When Sb2Se3 (Pnma) is measured, the band gap is 1.2 eV (orthorhombic). According to r2SCAN0, antimonselite (diantimony triselenide) has a calculated band gap of 2.3 eV.
Experiment gives Ag2CrO4 (Pnma) a band gap of 1.75 eV. At the PBEsol-1/2 level, orthorhombic disilver chromate (geometry optimized with r2SCAN) shows a calculated band gap of 2.0 eV.
As measured, B6P (R-3m) has a band gap of 3.3 eV (300 K, indirect). According to r2SCAN+rVV10, B6P (R-3m) has a calculated band gap of 2.6 eV.
Measurements on TiS2 (P-3m1) find a band gap of 0.17 eV (1T). At the PBE level, 1T-titanium disulphide shows a calculated band gap of 0.0 eV.
According to PBEsol, Ag4V2O7 (Pbca) (remark: it relaxed far from the starting structure) has a calculated band gap of 1.1 eV.
When Fe4Bi2O9 (Pbam) is measured, the band gap is 2.1 eV (approximate value). At the PBE0 level, mullite-type Fe4Bi2O9 (based on the r²SCAN + U crystal structure) shows a calculated band gap of 4.4 eV.
According to r2SCANh, perovskite rubidium cobalt trifluoride has a calculated band gap of 3.8 eV.
Measurements on Cs2ZnGe3S8 (phase not stated) find a band gap of 3.32 eV. According to B3LYP, Cs2ZnGe3S8 (P21/c) (on the r2SCAN+rVV10 structure) (remark: it relaxed far from the starting structure) has a calculated band gap of 3.5 eV.
At the LAK level, clinopyroxene FeCaSi2O6 shows a calculated band gap of 1.0 eV.
Experiment gives TlBr (Pm-3m) a band gap of 2.68 eV. At the HSE06 with spin-orbit coupling level, CsCl-type TlBr (Pm-3m) (on the r2SCAN+rVV10 structure) shows a calculated band gap of 1.8 eV.
As measured, Cs2TeBr6 (Fm-3m) has an optical gap of 1.9 eV (powder, absorption edge). At the HSE06 level, vacancy-ordered double perovskite Cs2TeBr6 (Fm-3m) (on the r2SCAN+rVV10 structure) shows a calculated band gap of 2.5 eV.
Experiment gives NaF (Fm-3m) a band gap of 11.6 eV (NaCl structure). According to HSEsol, rock-salt sodium fluoride has a calculated band gap of 8.6 eV.
Measurements on MnP4 (monoclinic 8-layer (8L), C2/c) find a band gap of 0.28 eV (single crystal, thermal gap, twice the resistivity activation energy, resistivity vs temperature). At the DD-r2SCANH level, 2-manganese tetraphosphide (geometry optimized with r2SCAN) shows a calculated band gap of 1.0 eV.
Experimentally, V3Ge (Pm-3n) has a band gap of 0 eV (a metal, no gap). According to PBE+D3, Cr3Si-type V3Ge has a calculated band gap of 0.0 eV.
According to r2SCAN0, skutterudite rhodium triarsenide has a calculated band gap of 0.7 eV.
In the lab, GaP (F-43m) shows a band gap of 2.2 eV (zincblende, 300 K). According to HSE06, zinc-blende gallium monophosphide (geometry optimized with r2SCAN) has a calculated band gap of 2.3 eV.
Measurements on PbCO3 (Pnma) find a band gap of 4.4 eV. At the HSE06, corrected for spin-orbit coupling level, cerussite (lead(II) carbonate) (Pnma) shows a calculated band gap of 4.6 eV.
At the HSE06+D3 level, Bi3TeO9B (P63) shows a calculated band gap of 4.1 eV.
As measured, MgWO4 (P2/c) has an optical gap of 4.17 eV (at an unstated temperature, by ultraviolet–visible spectroscopy, on a sample made by solid-state reaction). According to G₀W₀@HSE06, wolframite-type magnesium wolframate (P2/c) (geometry optimized with r2SCAN) has a calculated band gap of 5.7 eV.
Measurements on Zn2GeO4 (R-3) find a band gap of 4.68 eV. At the HSE06+D3 level, Zn2GeO4 (R-3) shows a calculated band gap of 4.1 eV.
When LiYF4 (I41/a) is measured, the band gap is 10.0 eV (scheelite). At the B3LYP level, LiYF4 (I41/a) shows a calculated band gap of 10.4 eV.
According to r2SCANh, lanthanum oxytelluride (La2O2Te) (I4/mmm) has a calculated band gap of 3.0 eV.
In experiments on LuPrSe3 (Cmcm), the band gap is 1.56 eV (powder, diffuse reflectance). According to HSEsol, LuPrSe3 (Cmcm) (remark: 4f levels left out) has a calculated band gap of 1.0 eV.
Measurements on CuAlSe2 (I-42d) find a band gap of 2.67 eV (direct). At the r2SCAN level, chalcopyrite copper aluminum selenide (I-42d) shows a calculated band gap of 1.5 eV.
At the B3LYP level, ZnGd2BaO5 (Pnma) shows a calculated band gap of 5.0 eV.
At the TASK level, epsilon-tellurium(IV) iodide (at the r2SCAN+rVV10 geometry) shows a calculated band gap of 2.1 eV.
Experiment gives In4Ba5Te4S7 (Imm2) a band gap of 2.13 eV (optical absorption edge). According to evGW0, In4Ba5Te4S7 (Imm2) (at the r2SCAN+rVV10 geometry) has a calculated band gap of 2.7 eV.
In experiments on Dy2S3 (Pnma), the band gap is 1.77 eV (orthorhombic). According to r2SCAN0, α-dysprosium sesquisulfide (geometry optimized with r2SCAN) (remark: 4f levels left out) has a calculated band gap of 2.4 eV.
According to HSE06+D3, orthorhombic silicon(IV) sulfide has a calculated band gap of 3.8 eV.
In experiments on Nb4Ba5O15 (P-3m1), the band gap is 3.85 eV (layered perovskite). According to evGW0, hexagonal perovskite Nb4Ba5O15 (geometry optimized with r2SCAN) has a calculated band gap of 4.8 eV.
Experiment gives LiIO3 (P63) a band gap of 4.37 eV (room-temperature experimental gap). According to r2SCAN+D3, hexagonal lithium iodate has a calculated band gap of 4.2 eV.
Experiment gives ReSi1.75 (alloy, triclinic, P1) a band gap of 0.12 eV (298 K, indirect, optical measurements). At the HSE06 level, Re4Si7 (Cm) (geometry optimized with r2SCAN) shows a calculated band gap of 0.3 eV.